Q: What does DFT-PBEsol give for trigonal In2Ga2P2SbAs (No. 156) (periodic 2/2 multilayer)?
A: The cell volume per atom is 25.4 Å^3/atom.

Task: estimate the rev-vdW-DF2 result for AsSI (Pnma).
Answer: cell volume per atom 27.1 Å^3/atom

Q: What does PBE+D3(BJ) give for triclinic HfZrCl8 (No. 2) (periodic 2/2 multilayer)?
A: The cell volume per atom is 27.4 Å^3/atom.

Q: What does MACE-MPA-0 (machine-learned potential) give for TaVNb2C2N2 (Pm) (2 + 2 superlattice)?
A: The cell volume per atom is 10.8 Å^3/atom.

Q: What does DFT (LDA) give for MoAlN2 (P3m1)?
A: The cell volume per atom is 10.9 Å^3/atom.

Task: estimate the DFT-PBE result for orthorhombic Cs4LiAgBi2 (No. 38) (periodic 2/2 multilayer).
Answer: cell volume per atom 46.4 Å^3/atom

Q: What does DFT-PBE give for monoclinic RuPtNi2Si4 (No. 6) (periodic 1/1 multilayer)?
A: The cell volume per atom is 13.4 Å^3/atom.

Q: What does DFT-PBEsol give for orthorhombic CaZrIr4 (No. 51) (periodic 2/2 multilayer)?
A: The cell volume per atom is 17.1 Å^3/atom.

Q: What does PET-OMat-S (machine-learned potential) give for hexagonal tungsten mononitride (No. 194)?
A: The cell volume per atom is 10.3 Å^3/atom.
Experimentally, WN (P-6m2) has a volume of 10.23 Å³/atom (diffraction).

Task: estimate the DFT-PBE result for trigonal Ta2TiWC2N2 (No. 156) (periodic 2/2 multilayer).
Answer: cell volume per atom 10.9 Å^3/atom

Q: What does PET-OMat-S (machine-learned potential) give for monoclinic Hf2ZrCBN (No. 6) (periodic 1/1 multilayer)?
A: The cell volume per atom is 12.9 Å^3/atom.

Q: What does MACE-MPA-0 (machine-learned potential) give for YHO2 (P21/m)?
A: The cell volume per atom is 11.4 Å^3/atom.

Q: What does PET-MAD-S 1.6 (machine-learned potential) give for monoclinic bismuth antimonide (No. 10) (periodic 1/1 multilayer)?
A: The cell volume per atom is 34.5 Å^3/atom.

Task: estimate the DFT (LDA) result for CuAu-ordered Ga2PAs.
Answer: cell volume per atom 21.2 Å^3/atom

Q: What does DFT-r2SCAN give for Na2O (Fm-3m)?
A: The cell volume per atom is 13.8 Å^3/atom.
In experiments on it, the volume is 14.25 Å³/atom (diffraction).

Q: What does DFT-PBEsol give for hexagonal WRe3 (No. 187)?
A: The cell volume per atom is 14.9 Å^3/atom.

Task: estimate the PET-OMat-S (machine-learned potential) result for ScAlIn2N4 (P2/c) (2 + 2 superlattice).
Answer: cell volume per atom 11.5 Å^3/atom

Task: estimate the DFT-PBEsol result for orthorhombic FeWSi2 (No. 38).
Answer: cell volume per atom 13.0 Å^3/atom

Task: estimate the DFT-r2SCAN result for K2SnGeSb2 (P3m1) (1 + 1 superlattice).
Answer: cell volume per atom 34.5 Å^3/atom

Q: What does optB86b-vdW give for CdZn3SeSTe2 (P3m1) (2 + 2 superlattice)?
A: The cell volume per atom is 26.4 Å^3/atom.

Task: estimate the SevenNet-l3i5 (machine-learned potential) result for trigonal Gd2LaYO6 (No. 156) (periodic 1/1 multilayer).
Answer: cell volume per atom 14.9 Å^3/atom

Q: What does PET-OMat-S+D3(BJ) (machine-learned potential) give for ferroselite (iron diselenide)?
A: The cell volume per atom is 16.0 Å^3/atom.
In experiments on FeSe2 (Pnnm), the volume is 16.61 Å³/atom (diffraction).

Task: estimate the SCAN result for trigonal InAlAs2 (No. 156).
Answer: cell volume per atom 25.3 Å^3/atom

Q: What does PET-OMAD-S+D3(BJ) (machine-learned potential) give for Cd3ZnTeSSe2 (Pm) (2 + 2 superlattice)?
A: The cell volume per atom is 26.2 Å^3/atom.

Q: What does PET-OMat-S (machine-learned potential) give for SnCdSe2 (R-3m)?
A: The cell volume per atom is 25.9 Å^3/atom.

Q: What does DFT-PBEsol give for monoclinic BaNiPdAs2 (No. 10) (periodic 2/2 multilayer)?
A: The cell volume per atom is 20.5 Å^3/atom.

Q: What does DFT-r2SCAN give for cubic scandium aluminate (No. 221)?
A: The cell volume per atom is 9.4 Å^3/atom.
Experimentally, ScAlO3 (Pnma) has a volume of 9.30 Å³/atom (diffraction).

Task: estimate the PET-MAD-S 1.6 (machine-learned potential) result for rhombohedral CdHgSSe (No. 160).
Answer: cell volume per atom 27.5 Å^3/atom

Q: What does PBE+D3(BJ) give for Zn2SeTe (P-4m2)?
A: The cell volume per atom is 25.6 Å^3/atom.

Q: What does optB88-vdW give for tetragonal Ru4Zn2SnGe (No. 123) (periodic 3/3 multilayer)?
A: The cell volume per atom is 14.9 Å^3/atom.

Q: What does MACE-MPA-0+D3(BJ) (machine-learned potential) give for trigonal InGaN2 (No. 156)?
A: The cell volume per atom is 13.5 Å^3/atom.

Task: estimate the DFT-PBE result for monoclinic AlIn2GaN4 (No. 6) (periodic 2/2 multilayer).
Answer: cell volume per atom 13.5 Å^3/atom